HfRu, thin (110)-oriented layer, ~11 Å thick, outermost Hf replaced by Nb / DFT (PBEsol) / computed energy band gap: 0.00 eV
Re3Co, thin (10-10)-oriented layer, ≈9-Å-thick layer / WC / computed energy band gap: 0.00 eV
Mn2Fe2Co (space group C2/m) / optB86b-vdW / computed energy band gap: 0.00 eV
CsKPtCl3Br3 (11-20) surface (space group R3m), 7.5 Å thick film / HSEsol / computed energy band gap: 3.02 eV
tin monoxide (space group Pmn21), freestanding sheet, layer count 1 / HSEsol / computed energy band gap: 3.35 eV; vs measured: SnO (P4/nmm): optical gap 4.2 eV (nanostructure, 1 layer, electron energy-loss onset)
tetragonal platinum(II) oxide / HSE06 hybrid DFT / computed energy band gap: 1.00 eV; vs measured: PtO (phase not stated): band gap 1.3 eV (anodic passive film on the metal)
zinc blende silicon carbide / GLLB-SC / computed energy band gap: 2.50 eV; vs measured: band gap 2.4 eV (3C, 300 K)
Hf4SeS7, freestanding sheet / HSE06 hybrid DFT / computed energy band gap: 1.76 eV
PbCdSSe (11-20) surface (space group R3m), 4.0 Å thick film / HSE06@PBE / computed energy band gap: 2.50 eV
MgPb4SnS6 (space group P2/m), (110) surface, 3.6 Å film / HSE06 hybrid DFT / computed energy band gap: 0.79 eV
indium oxide (001) surface (space group C2/c), 10.6 Å thick film / HSE06@PBE / computed energy band gap: 2.80 eV; vs measured: bulk In2O3 (Ia-3): band gap 2.8 eV (indirect)
magnesium germanium nitride (11-20) surface (space group R3m), 9.6 Å thick film / HSE06@PBE / computed energy band gap: 1.93 eV; vs measured: MgGeN2 (Pna21): band gap 4.28 eV (film, optical transmittance)
Zr2CN (space group R-3m), (10-10) surface, 3.8 Å film / r2SCAN meta-GGA / computed energy band gap: 0.00 eV
cadmium indium selenide (101) surface (space group I-42m), 5.3 Å thick film / DFT (PBE) / computed energy band gap: 1.31 eV; vs measured: bulk CdIn2Se4 (phase not stated): band gap 1.51 eV (indirect)
alpha-quartz beryllium fluoride (0001) surface, 12.2 Å thick film / DFT (PBEsol) / computed energy band gap: 6.92 eV
β-lithium antimonide (110) surface, 9.2 Å thick film / DFT (PBE) / computed energy band gap: 0.88 eV; vs measured: bulk Li3Sb (β, Fm-3m): band gap 1.25 eV
alpha-PbO (space group P4/nmm), sheet, 4 layers / rev-vdW-DF2 / computed energy band gap: 1.53 eV; vs measured: bulk PbO (tetragonal alpha-PbO, P4/nmm): band gap 1.9 eV (optical measurement)
HfSSe (space group P3m1), freestanding sheet, 3-layer stack / HSE06@PBE / computed energy band gap: 1.42 eV
Bi2VSbO8 (space group P-1) / DFT (PBE) / computed energy band gap: 1.11 eV
NbSnS4 (space group P2/m), sheet, 1 layer / r2SCAN+D3(BJ) / computed energy band gap: 0.00 eV
MgScAlO4 (space group R3m), (11-20) surface, 6.5 Å film / r2SCAN meta-GGA / computed energy band gap: 4.34 eV
O1-cobalt dioxide, freestanding sheet, 2-layer stack / PBE+D3(BJ) / computed energy band gap: 0.00 eV
Pt4InSb (space group C2/m) / DFT (PBE) / computed energy band gap: 0.00 eV
ZrVSe2Te2 (space group Pm) / r2SCAN meta-GGA / computed energy band gap: 0.00 eV